Zr$_6$NbGeO$_{16}$ (C2, no. 5) by MACE-MPA-0 (machine-learned potential) (remark: without LO-TO splitting) → highest phonon wavenumber at q = 0 (without LO–TO splitting) 746 cm-1
SnCdO$_2$ (Pm, no. 6) by RPBE → computed direct band gap 0.655 eV
ZrS$_2$ (P-3m1, no. 164) by HSE06@PBE → computed direct band gap 2.575 eV
In$_2$GaPSb$_2$ (P3m1, no. 156), using the In$_2$GaAsSb$_2$ cell parameters by PET-OMat-S (machine-learned potential) → bulk modulus B 36 GPa
PbSc$_2$B$_2$O$_7$ (R32, no. 155), uniaxial strain ε = +2% along [0001] by r2SCAN → average Poisson strain -0.708 %
HfZrNbN3 (P3m1), +4.5% uniaxial strain along [0001] by PW91 → computed E$_g$ 0.0 eV
Na$_4$Br$_3$Cl (Pm-3m, no. 221), under an applied pressure of 2 GPa by PBEsol → electron band mass 0.32 m₀
Ta$_2$SiGe (Pmm2, no. 25) by PBEsol → longest Ta–neighbour distance in the first coordination sphere 3.174 Å
CoCu (Pmm2, no. 25) by PBEsol → longest Cu–neighbour distance in the first coordination sphere 2.558 Å
alpha-quartz SiO$_2$ (P3$_2$21, no. 154) by AM05 (remark: doubtful: it includes the strain energy of another functional's geometry) → ΔE$_f$ -2.6 eV/atom [observed: formation enthalpy = -911 kJ/mol (α-quartz, 298 K)]
Li$_5$Nb$_4$O$_8$ (F-43m, no. 216) by PBE → ΔE$_f$ -2.1 eV/atom
PbHgSSe (P4/mmm, no. 123) by WC → D(E) averaged from about 0.2 eV below to about 0.2 eV above E$_F$ 0.304 states/eV per atom, ⟨v$_F$⟩ 5.830 10⁵ m/s
oP10-CrB$_4$ by r2SCAN → ΔE$_f$ -0.3 eV/atom
Re$_3$Bi$_2$S$_3$ (P-62m, no. 189) by PBE → D(E) averaged from about 0.2 eV below to about 0.2 eV above E$_F$ 0.859 states/eV per atom
zinc blende GaSb, uniaxial ε_[111] = +3%, ε$_⊥$ = 0 by PBE (remark: without LO-TO splitting) → highest phonon wavenumber at q = 0 (without LO–TO splitting) 206 cm-1 [observed: unstrained GaSb (zinc blende, F-43m): highest zone-centre phonon = 225.6 cm⁻¹ (Raman scattering)]
HgZnCl$_4$, 2D form, uniaxial strain of +3% in the sheet plane, transverse to the shortest primitive vector, no Poisson relaxation by HSE06@PBE → computed direct band gap 3.822 eV
Sr2PbGeO6 (P4/mmm) by revPBE (remark: doubtful: it includes the strain energy of another functional's geometry) → ΔE$_f$ -1.6 eV/atom
SnGeSe2, sheet, +1.6% uniaxial strain in its plane, at right angles to a shortest lattice vector by PBEsol (remark: doubtful: the k-points may have missed a band edge, or a crossing of bands) → VBM depth below vacuum 4.2 eV
ScHfMo2Ga2 (Amm2), -3% uniaxial strain along [010] by PET-OMAD-S (machine-learned potential) → strain energy E$_s$ 8.821 meV per atom, tension-positive uniaxial stress -5.562 GPa
Zn$_2$NiO$_3$ (P-3m1, no. 164), using the Mn$_2$NiO$_3$ cell parameters by optB88-vdW → computed E$_g$ 0.5 eV
tungsten molybdenum rhenium selenide WMo2ReSe8 (Pmm2, #25) by GFN1-xTB (tight binding) (remark: doubtful: it relaxed to a cell whose proportions differ from the given one's by over 8%; without LO-TO splitting) → highest phonon wavenumber at q = 0 (without LO–TO splitting) 299 cm-1
WMoTe4 (P-6m2) by r²SCAN+rVV10 → isotropic shear modulus μ (Hill approximation) 31.01 GPa, Hill-averaged Young's modulus 73.87 GPa, elastic stiffness constant C$_{11}$ 133.9 GPa, elastic stiffness constant C$_{12}$ 29.64 GPa, elastic stiffness constant C$_{13}$ 11.26 GPa
beta-BaCu$_2$S$_2$, uniaxial strain ε = +2% along [100] by PBEsol → computed E$_g$ 0.3 eV [observed: unstrained BaCu2S2 (α, Pnma): band gap = 2.3 eV]
TiVP$_2$ (Imm2, no. 44) by LDA → mean atomic volume 14 Å^3/atom